First-principles data

| formula | space group | system | method | result | experiment |
|---|---|---|---|---|---|
| K2AlH5 | P4/mmm | - | GW (G₀W₀@r2SCAN) | calculated lowest direct bandgap 5.242 eV | - |
| HfSH$_2$ | R3m | - | DFT (PBEsol) | calculated lowest direct bandgap 0.261 eV | - |
| Ca4Bi2O | I4/mmm | +4.5% shear strain between [001] and [110] | revTPSS | calculated lowest direct bandgap 1.145 eV | - |
| Sr$_2$ScO$_3$Cl | P4/nmm | uniaxial strain ∥ [110]: +3%, transverse dimensions constant | DFT (PBEsol) | calculated lowest direct bandgap 3.995 eV | - |
| Sr3As2 | P-3m1 | - | B3PW91 | calculated lowest direct bandgap 1.761 eV | - |
| MgCu$_2$SiSeTe$_3$ | Cm | ε$_{biax}$ = +0.75% in the (001) plane | HSE06 hybrid DFT | calculated lowest direct bandgap 1.632 eV; strain energy 0.603 meV per atom; mean in-plane normal stress in the tension-positive convention 0.478 GPa | - |
| HfZr$_2$S$_3$Se$_3$ | P3m1 | - | r2SCAN+D3(BJ) | calculated lowest direct bandgap 1.540 eV | - |
| GaAl$_2$N$_3$ | I$\bar{4}$m2 | at 3 GPa | HSE06 hybrid DFT | calculated lowest direct bandgap 4.699 eV | GaAl2N3 (alloy, P63mc): band gap = 4.87 eV (film, optical transmittance and reflectance) |
| BaCdSe2O6 | R-3 | on the lattice of BaSrSe2O6 | DFT (PBEsol) | calculated lowest direct bandgap 3.567 eV | - |
| akimotoite (magnesium metasilicate) | - | uniaxially strained by +0.75% along [1$\bar{1}$00] | rev-vdW-DF2 | calculated lowest direct bandgap 6.183 eV | unstrained MgSiO3 (enstatite, Pbca): band gap = 8.8 eV (300 K, normal-incidence specular reflectance) |
| Ba2SSe | P4/mmm | on the lattice of Sr2SSe | SCAN0 | calculated lowest direct bandgap 3.456 eV | - |
| BeZnS$_2$ | I$\bar{4}$2d | - | HSE06 hybrid DFT | calculated lowest direct bandgap 4.168 eV | - |
| chalcopyrite magnesium silicon arsenide | - | at 0.5 GPa | TASK | calculated lowest direct bandgap 2.109 eV | MgSiAs2 (I-42d) at ambient pressure: band gap = 1.83 eV |
| HgTl$_2$PbCl$_4$ | C2/m | ε$_{biax}$ = -2% in the (100) plane | r2SCAN0 | calculated lowest direct bandgap 4.043 eV | - |
| chalcopyrite cadmium germanium phosphide | I$\bar{4}$2d | - | HISS | calculated lowest direct bandgap 2.091 eV | band gap = 1.8 eV |
| LiScC | F$\bar{4}$3m | uniaxially strained by -2% along [111] | DFT-LDA | calculated lowest direct bandgap 0.878 eV | - |